{"formula": "orthorhombic SiS2", "sg": "Ibam", "xc": "HSE06+D3", "net magnetization [Bohr magnetons per atom]": 0.00}
{"formula": "C3Th4", "sg": "R-3m", "xc": "r2SCAN+D4", "mean atomic volume [Å³/atom]": 21.8}
{"formula": "BeCu2GeTe4", "sg": "I-4", "xc": "r2SCAN meta-GGA", "formation enthalpy [eV/atom]": -0.20}
{"formula": "Cu2Al", "sg": "P63/mmc", "xc": "r2SCAN meta-GGA", "mass per unit volume [g/cm3]": 6.88, "energy above the lowest-energy combination of other phases [meV atom⁻¹]": 45, "cohesive energy [eV/atom]": 3.98, "total DOS at the Fermi energy [per eV per atom]": 0.17}
{"formula": "hexagonal B2Ta", "xc": "revTPSS", "mean atomic volume [Å³/atom]": 9.0, "experimental value": "volume = 8.81 Å³/atom (diffraction)"}
{"formula": "GaIn2P3", "sg": "I-4m2", "case": "(100) facet", "xc": "r2SCAN meta-GGA", "surface energy per unit area [J m-2]": 0.75}
{"formula": "AlKSb4", "sg": "Pnma", "xc": "r2SCAN+rVV10", "compression modulus [GPa]": 26}
{"formula": "HfVO4", "sg": "C2/m", "xc": "Boltzmann equation in the hybrid HSE06", "off-diagonal fraction κ_OD/κ_L at 300 K from phonon Boltzmann transport at the HSE06 level [%]": 4.14, "average fractional linewidth Γ/ω at T = 300 K from the HSE06 phonon BTE [%]": 2.12}
{"formula": "ordered TbSe0.5S0.5", "sg": "R-3m", "xc": "anisotropic Eliashberg theory in r2SCAN", "r2SCAN superconducting critical temperature from the anisotropic Eliashberg equations [K]": 0.3}
{"formula": "I2Sc2Te", "sg": "R-3m", "xc": "r2SCAN+rVV10", "modulus of rigidity [GPa]": 12, "modulus of elasticity in tension [GPa]": 32}
{"formula": "Li5Mg2Ag5", "sg": "C2/m", "case": "(001) surface", "xc": "r2SCAN meta-GGA", "surface energy per unit area [J m-2]": 0.75}
{"formula": "CaO3", "sg": "Aea2", "case": "(100) facet", "xc": "r2SCAN meta-GGA", "E_vac − E_VBM [eV]": 4.89}
{"formula": "Cu2MgSnTe4", "sg": "I-42m", "xc": "AMSET without the carriers' screening of phonons (r2SCAN's bands fitted to HSE06's, with spin-orbit coupling)", "n-type Seebeck coefficient S (10¹⁹ cm⁻³, 600 K, AMSET) [μV K⁻¹]": -300, "intrinsic electron–polar-phonon scattering rate at 600 K [per ps]": 26.6}
{"formula": "Bi8S3", "sg": "R-3m", "xc": "r2SCAN+rVV10", "net magnetization [Bohr magnetons per atom]": 0.00}
{"formula": "N5Sc4Ta", "sg": "Immm", "xc": "r2SCAN meta-GGA", "mean atomic volume [Å³/atom]": 11.1}
{"formula": "Ir4Mg3Ta", "sg": "Im-3m", "xc": "r2SCAN meta-GGA", "compression modulus [GPa]": 203}
{"formula": "tetragonal Si3V5", "xc": "r2SCAN meta-GGA", "mean atomic volume [Å³/atom]": 12.8, "experimental value": "volume = 13.21 Å³/atom (diffraction)"}
{"formula": "As4Ga4HgSe", "sg": "Imm2", "case": "temperature: 600, bands: hse06, carriers: electrons, doping: 19", "xc": "perturbation theory (r2SCAN)", "electronic contribution to the dielectric constant as entered in AMSET": 11.7}
{"formula": "chalcopyrite N2NaP", "sg": "I-42d", "xc": "DD-r2SCANH", "lowest direct band-to-band transition energy minus band gap in DD-r2SCANH [eV]": 0.17}
{"formula": "S2TeY2", "sg": "Immm", "xc": "r2SCAN's bands fitted to HSE06's (with spin-orbit coupling)", "E_g used (HSE06+SOC) [eV]": 2.36}
{"formula": "CuInMgTe3", "sg": "C222_1", "xc": "r2SCAN meta-GGA", "remark": "without LO-TO splitting", "top zone-centre optical mode [cm⁻¹]": 275}
{"formula": "HgGaSbTe", "sg": "R3m", "xc": "HSE06 hybrid DFT", "calculated minimum direct energy gap [eV]": 0.15, "mass per unit volume [g/cm3]": 6.76, "energy above the lowest-energy combination of other phases [meV atom⁻¹]": 11}
{"formula": "BrCLaN2", "sg": "P2_1/m", "xc": "r2SCAN meta-GGA", "compression modulus [GPa]": 78}
{"formula": "Na5O5Ta", "sg": "C2/c", "xc": "r2SCAN meta-GGA", "mean atomic volume [Å³/atom]": 13.9}
{"formula": "La3Pd2Rh7", "sg": "R-3m", "case": "(10-14) facet", "xc": "r2SCAN meta-GGA", "workfunction [eV]": 3.29}
{"formula": "HgMg2Te3", "sg": "Imm2", "xc": "HSEsol", "calculated band gap [eV]": 2.02}
{"formula": "LiFe6Ge4", "sg": "R-3m", "xc": "r2SCAN meta-GGA", "net magnetization [Bohr magnetons per atom]": 0.00}
{"formula": "W2Si", "sg": "I4/mcm", "xc": "r2SCAN, for the best-conducting or the mean polarisation", "remark": "above a zero of ε1 at 1.88 eV that is too damped to count", "lowest plasmon energy (best-conducting or mean polarization) [eV]": 23.31}
{"formula": "MgBeSi2As4", "sg": "I-4", "xc": "r2SCANh", "calculated band gap [eV]": 1.91}
{"formula": "K2SnTe2", "sg": "Cmc2_1", "xc": "r2SCAN+rVV10", "mass per unit volume [g/cm3]": 3.95, "energy above the lowest-energy combination of other phases [meV atom⁻¹]": 48, "cohesive energy [eV/atom]": 2.92}
{"formula": "BaCoP2Ru", "sg": "I-4m2", "xc": "r2SCAN meta-GGA", "minimum over directions of the phonon-limited resistivity ρ at 300 K (r2SCAN, with SOC correction if any) [μΩ cm]": 18.04}
{"formula": "BiPd", "sg": "P6_3/mmc", "case": "(10-10) facet", "xc": "r2SCAN meta-GGA", "surface energy per unit area [J m-2]": 0.71}